S2 Se4 Sn3 (C2/m, monoclinic) was studied in PBE+D3(BJ), where its atomic volume equals 24.5 Å3/atom.
The (11-20) face of GaAl3As4 (gallium aluminum arsenide) (P-3m1, trigonal) (5.6 Å slab) was studied in DFT (PBEsol), where its electron affinity equals 5.08 eV.
A film, in (110) orientation, of InSb (indium antimonide) (film thickness ~9 Å) was studied in DFT (r2SCAN), where its electron affinity equals 3.77 eV.
A substitutional nickel dopant (NiFe) in Fe (I4/mmm, tetragonal) (doped with 3.12% nickel and biaxially strained by +3% in the (001) plane) was studied in DFT (PBE), where its near-Fermi-level density of states (DOS, window half-width ≈ 0.4 eV) equals 0.962 states/eV per atom, its degree of spin polarisation around E_F equals 7.77 %, its net spin magnetic moment per cell equals 73.26 μB and its largest single-site spin moment (m_max) equals 2.416 μB.
When KO3Br (R3m) is measured, the volume is 16.95 Å³/atom (diffraction). KO3Br (R3m) was studied in r2SCAN+D3(BJ)-ATM, where its atomic volume equals 16.5 Å3/atom.
Within DFT (PBE), YSc2In2N5 (yttrium scandium indium nitride) (C2/m, monoclinic) is found to have a bulk modulus K of 170 GPa.
Gd4LuSc3O12 (gadolinium lutetium scandium oxide) (P-1, triclinic) was studied in hybrid DFT (HSE06), where its calculated E_g equals 6.05 eV.
Substitutional arsenic on the phosphorus site (AsP) (site 4 of 5) in TaWMo3P5 (tantalum tungsten molybdenum phosphide) (P3m1, trigonal) (sublattice concentration 1/20) was studied in DFT (LDA), where its substitutional energy equals 1.00 eV.
A neutral W vacancy (site 2 of 2) in W3MoS8 (P-6m2) (36-atom cell) was studied in rVV10, where its average outward relaxation of the first-neighbor shell around the defect equals -0.001 Å and its largest displacement magnitude among host-lattice atoms equals 0.334 Å.
The neutral copper vacancy (VCu) in Cu3N (copper nitride) (Pm-3m, cubic) (copper-rich, 32 atoms/cell) was studied in DFT (r2SCAN), where its E_form equals 0.60 eV.
Within DFT (PBEsol), a neutral O vacancy in CuO (P42/mmc) (32-atom cell) is found to have an average outward relaxation of the first-neighbor shell around the defect of -0.149 Å and a largest displacement magnitude among host-lattice atoms of 0.152 Å.
The (110) face of OsRuB4 (osmium ruthenium boride) (Pmm2, orthorhombic) (12.2 Å slab) was studied in DFT (PBEsol), where its surface formation energy equals 2.35 J/m2.
Within DFT (LDA), the (100) face of Sc2AlN3 (scandium aluminum nitride) (C2/m, monoclinic) (9.2 Å slab) is found to have a surface formation energy of 3.25 J/m2.
Within DFT (r2SCAN), substitutional iron on the ruthenium site (FeRu) in ThRu2B2 (thorium ruthenium boride) (Fddd, orthorhombic) (Fe doping level: 25%) is found to have a unit cell dimension a of 6.368 Å, a b of 8.955 Å, a unit-cell parameter c of 10.05 Å, a mean dopant-site bond length (CN = 4) of 1.998 Å and a volume change per atom of -3.670 %.
Ni2 Pt1 Ru1 Si4 Zr2 (C222, orthorhombic) was studied in WC, where its near-Fermi-level density of states (DOS, window half-width ≈ 0.4 eV) equals 0.531 states/eV per atom.
Substitutional bismuth on the antimony site (BiSb) in Al2 As5 Ga4 Sb1 (Pm, monoclinic) (sublattice concentration 1/4) was studied in hybrid DFT (HSE06), where its calculated widest band gap in the vicinity of the Fermi level equals 0.907 eV and its calculated energy of the lowest unoccupied state relative to the highest occupied state equals 0.907 eV.